Computed values

Compound, Symmetry, System, experiment, Method, Remark, Average volume per atom [Å^3/atom]
Li2ClF, P4/mmm, -, -, r2SCAN+rVV10, -, 12.5
alpha-quartz SiO2, "P3221, #154", -, "volume 12.56 Å³/atom (298 K, diffraction)", PBE+D3, -, 12.3
Ti2Ni, Fd-3m, at 1.5 GPa, Ti2Ni (Fd-3m) at ambient pressure: volume 14.94 Å³/atom (diffraction), PBEsol, doubtful: the cell may not be fully relaxed, 14.3
IrRhAl2, "P4/mmm, #123", -, -, PET-OMat-S (machine-learned potential), -, 13.6
SnSi2, I4/mmm, -, -, MACE-MPA-0 (machine-learned potential), -, 19.8
AlIn2GaO6, "R3, #146", -, -, r2SCAN, -, 10.8
Ga2TeSe, P3m1, -, -, PBE+D3(BJ), -, 27.2
BiCoO3, R3c, -2% biaxial strain in the (0001) plane, -, LDA, -, 10.5
Sn6C5Ge, "P3m1, #156", under 8 GPa, -, PET-OMat-S (machine-learned potential), -, 16.9
AgCuAl2, "P-6m2, #187", -, -, rSCAN, -, 14.9
FeB-type TiSi, -, under biaxial strain of +2.4% in the (100) plane, -, PBE, -, 15.4
InCu7O4, "C2/m, #12", -, -, r2SCAN, -, 14.1
rock-salt GaAs, Fm-3m, -, GaAs (F-43m): volume 22.59 Å³/atom (diffraction), PBEsol, -, 18.6
NaAgO, "I4/mmm, #139", -, volume 17.43 Å³/atom (diffraction), PBEsol, -, 16.9
TiSi2O6, C2, -, -, PBEsol, -, 14.8
LiY3Pd2Zn2, "R-3m, #166", -, -, PBE, -, 23.1
Al4PSb2As, Pmm2, at 8 GPa, -, PET-MAD-S 1.6 (machine-learned potential), -, 22.9
Pt2Al, "P63/mmc, #194", -, -, PBEsol, -, 14.6
Zr2HfCN2, "P3m1, #156", -, -, MACE-MPA-0 (machine-learned potential), -, 12.3
HfZr3Se8, "I-42m, #121", -, -, PBE, -, 24.3
Sr2ScReO6, "Fm-3m, #225", under biaxial strain of +0.75% in the (001) plane, -, PBEsol, -, 12.8
InGaPSb, "R3m, #160", under biaxial strain of -0.75% in the (0001) plane, -, PBEsol, -, 26.6
cubic SrZrO3, "Pm-3m, #221", -, SrZrO3 (Pnma): volume 13.79 Å³/atom (diffraction), PBE, -, 14.6
BaSrTi2O6, "Cm, #8", -, -, rigid-ion Morse (force field), doubtful, 12.4